{"formula": "scheelite-type O4VY", "xc": "DFT-PBEsol", "volume [Å³/atom]": 11.6, "expt.": "O4VY (I41/amd): volume 13.28 Å³/atom (diffraction)"}
{"formula": "MoSe3", "sg": "P6_322", "xc": "DFT-PBEsol", "volume [Å³/atom]": 22.4}
{"formula": "CCsFO3Pb", "sg": "P-6m2", "case": "+1.5% (0001) biaxial strain, out-of-plane dimension fixed", "xc": "hybrid DFT (HSE06)", "computed smallest direct gap [eV]": 5.120, "energy relative to the unstrained cell [meV/atom]": 2.669, "mean in-plane stress, positive in tension [GPa]": 1.496}
{"formula": "CuPd6Pt", "sg": "Fm-3m", "xc": "DFT-PBEsol", "phonon-limited resistivity at 300 K [μΩ cm]": 8.8}
{"formula": "MoSi2-type AlAu2", "sg": "I4/mmm", "xc": "SCAN+rVV10", "volume [Å³/atom]": 15.8}
{"formula": "Sr2LaSi6", "sg": "P6/mmm", "xc": "OFR2", "volume [Å³/atom]": 22.0}
{"formula": "CuGeHf", "sg": "P6_3/mmc", "xc": "DFT-PBEsol", "volume [Å³/atom]": 15.6}
{"formula": "ZrTi2N", "sg": "Cmmm", "xc": "DFT-PBEsol", "energy of formation [eV/atom]": -1.11}
{"formula": "3R-CuLaO2", "case": "biaxially strained by -1.2% in the (0001) plane", "xc": "SCAN+rVV10", "volume [Å³/atom]": 17.6, "expt.": "unstrained CuLaO2 (R-3m): volume 18.10 Å³/atom (diffraction)"}
{"formula": "AsLaO4", "sg": "I4_1/a", "case": "under 1.5 GPa pressure", "xc": "r²SCAN+D3(BJ)-ATM", "static permittivity": 14.1}
{"formula": "CuLuSn", "sg": "P6_3mc", "xc": "HISS+SOC", "computed band gap [eV]": 0.00}
{"formula": "Hg3SeTe3Zn", "sg": "Pmm2", "case": "biaxially strained by +1.6% in the (001) plane", "xc": "DFT (r2SCAN)", "lattice constant a [Å]": 4.564, "lattice constant b [Å]": 9.130, "lattice constant c [Å]": 6.232, "density [g/cm³]": 7.219, "mean distance to the nearest neighbour [Å]": 2.681, "shortest distance from Zn to its first shell of neighbours [Å]": 2.648}